Simulation summary

According to DFT-r2SCAN, Mg2GeS4 (Pnma) has a volume of 21 Å³/atom.
According to DFT-r2SCAN, KCu2O2 (I41/amd) has a volume of 16 Å³/atom.
At the r2SCAN+U+rVV10 level, Ti5Sn2O12 (P21/m) shows a volume of 20 Å³/atom.
According to DFT-r2SCAN, TiTa2Sn2C2 (P-3m1) has a volume of 17 Å³/atom.
According to optB86b-vdW, ordered K0.75Na0.25CuSe (Pmm2) has a volume of 26 Å³/atom.
At the r2SCAN+U+rVV10 level, Au8RuV7O32 (Cmm2) shows a volume of 13 Å³/atom.
At the DFT-r2SCAN level, FeNi2Zn (I4/mmm) shows a volume of 11 Å³/atom.
At the DFT-r2SCAN level, Bi2Mg4O9 (Pbcn) shows a volume of 12 Å³/atom.
According to r2SCAN+rVV10, ScSnS2Br (Pnma) has a volume of 25 Å³/atom.
At the r2SCANh level, Ga16CON14 (P-4m2) shows a volume of 11 Å³/atom.
Measurements on PbO (P4/nmm) find a volume of 19.64 Å³/atom (2 K, diffraction). According to r2SCAN+rVV10, lead(II) oxide (PbO) (Pcca) has a volume of 19 Å³/atom.
According to r2SCAN+rVV10, Cs8As2Se7 (P-1) has a volume of 41 Å³/atom.
At the r2SCAN+rVV10 level, Bi15MoSb16Te48 (Cm) shows a volume of 34 Å³/atom.
According to DFT-r2SCAN, Na2PtCuAl4Ge2 (I4/mmm) has a volume of 18 Å³/atom.
According to DFT-r2SCAN, LuSc4RhPd3Cu (P4/nmm) has a volume of 18 Å³/atom.
According to DFT-r2SCAN, ScPt5Si (P4/mmm) has a volume of 16 Å³/atom.
According to DFT-HSE06, RbNa2Tl4I7 (I4/mmm) has a volume of 43 Å³/atom.
At the DFT-r2SCAN level, SrRu4O12 (P2/m) shows a volume of 14 Å³/atom.
According to DFT-r2SCAN, cadmium hafnate (CdHfO3) (R-3) has a volume of 13 Å³/atom.
According to DFT-r2SCAN, ZrAsN (Cmcm) has a volume of 19 Å³/atom.
According to DFT-r2SCAN, LaYAl4 (F-43m) has a volume of 21 Å³/atom.
According to DFT-r2SCAN, HfZr2Al12C12 (P-3m1) has a volume of 12 Å³/atom.
At the DFT-r2SCAN level, RbNa2VO4 (I-42m) shows a volume of 16 Å³/atom.
In the lab, MoO3 (Pnma) shows a volume of 12.68 Å³/atom (diffraction). According to DFT-r2SCAN, molybdenum trioxide (MoO3) (R-3) has a volume of 16 Å³/atom.
At the DFT-r2SCAN level, NdPmF6 (P321) shows a volume of 13 Å³/atom.
According to DFT-r2SCAN, K3Cu3W2S7 (P21) has a volume of 26 Å³/atom.
At the DFT-r2SCAN level, LaAgO3 (Pbcm) shows a volume of 15 Å³/atom.
According to r2SCAN+rVV10, CuInZrSe2S (Cmcm) has a volume of 22 Å³/atom.
According to DFT-r2SCAN, BiMgTe (R-3m) has a volume of 36 Å³/atom.
At the r2SCAN+rVV10 level, Hf7Pd8Sn4Sb4 (I-4m2) shows a volume of 22 Å³/atom.
According to DFT-r2SCAN, Be4ZrN4 (C2/c) has a volume of 9 Å³/atom.
According to DFT-HSE06, LaAc3O6 (P-3m1) has a volume of 18 Å³/atom.